Simulation summary

At the LDA level, Ti2CN in P4/mmm shows a density of states within about 0.2 eV of the Fermi level of 0.301 states/eV per atom, a mean Fermi velocity of 6.176 10⁵ m/s, a shear modulus (Hill average) of 222.9 GPa, a Young's modulus (Hill average) of 536.9 GPa, an elastic constant C11 of 588.3 GPa and an elastic constant C12 of 188.9 GPa. Measurements on Ti2CN (alloy, Fm-3m) find a Young's modulus of 430 GPa (sound velocity).
At the GGA-PBEsol level, Ni3Ge in Pm-3m (on the lattice of Ni3Sn) shows a mean distance to the nearest neighbour of 2.601 Å and a mean distance from the Ge site to its 12 nearest neighbours of 2.601 Å.
At the GGA-PBEsol level, K3BrO in Pm-3m shows a bulk modulus of 22 GPa.
According to r²SCAN, RhAgO2 in R-3m has a density of 8.467 g/cm³, a mean distance to the nearest neighbour of 2.189 Å, a lattice constant a of 3.050 Å, a lattice constant c of 17.73 Å and a mean distance from the Ag site to its 6 nearest neighbours of 2.584 Å. Experimentally, RhAgO2 (R-3m) has a = 3.069, c = 18.591 Å (powder X-ray diffraction).
At the rSCAN level, ZnBeS2 in P3m1 (-2% uniaxial strain along [0001]) shows a volume of 17 Å³/atom.
According to r²SCAN, calcium cyanamide (CaCN2) in R-3m (+0.8% biaxial strain in the (0001) plane) has a mean electron effective mass of 0.60 m_e.
According to GGA-PBEsol, rutile stannic oxide (+1.5% biaxial strain in the (001) plane) has an energy relative to the unstrained cell of 4.401 meV/atom and a mean in-plane stress, positive in tension of 4.088 GPa.
At the PET-OMAD-S (machine-learned potential) level, RuIr in P-6m2 shows an elastic constant C44 of 161.6 GPa, a Poisson's ratio (Hill average) of 0.267, a longitudinal speed of sound in a polycrystal of 5.859 km/s, a transverse speed of sound in a polycrystal of 3.304 km/s and an elastic Debye temperature of 457.8 K.